{"compound": "HfCo2Sn", "space_group": "Pm-3m", "method": "DFT (PBEsol)", "volume [Å³/atom]": 14.9, "experimental value": "HfCo2Sn (Fm-3m): volume = 15.03 Å³/atom (diffraction)"}
{"compound": "ordered Mg0.5Cd0.5GeAs2", "space_group": "C2", "system": "C2-ordered", "method": "hybrid DFT (HSE06)", "volume [Å³/atom]": 25.0}
{"compound": "ordered Mg0.5Zn0.5S0.5Se0.5", "space_group": "R3m", "system": "+2% isotropic strain within the (10-10) plane", "method": "CHGNet 0.3.0+D3(BJ) (machine-learned potential)", "volume [Å³/atom]": 22.9}
{"compound": "SrCu2O2", "space_group": "I41/amd", "method": "DFT (r2SCAN)", "volume [Å³/atom]": 14.7}
{"compound": "Ru2PtAl4", "space_group": "R-3m", "method": "DFT (r2SCAN)", "volume [Å³/atom]": 14.8}
{"compound": "NbSn", "space_group": "I4/mmm", "system": "+0.8% uniaxial strain along [001]", "method": "DFT (PBEsol)", "volume [Å³/atom]": 22.1}
{"compound": "V3NbW2Ag2", "space_group": "Pmm2", "system": "under an applied pressure of 3 GPa", "method": "SOGGA", "volume [Å³/atom]": 14.9}
{"compound": "Ta8Co3NiAl12", "space_group": "R-3m", "method": "DFT (PBEsol)", "volume [Å³/atom]": 14.4}
{"compound": "V3NiCo4Si4", "space_group": "Pm", "method": "DFT (PBEsol)", "volume [Å³/atom]": 11.5}
{"compound": "Ta3VRh2", "space_group": "Fmm2", "method": "r2SCAN+rVV10", "volume [Å³/atom]": 16.2}
{"compound": "InNbP2O8", "space_group": "C2/m", "system": "at 6 GPa", "method": "hybrid DFT (HSE06)", "volume [Å³/atom]": 13.5}
{"compound": "Mn2Pd12BiSb", "space_group": "I4/mmm", "system": "non-spin-polarized", "method": "DFT (r2SCAN)", "volume [Å³/atom]": 15.4}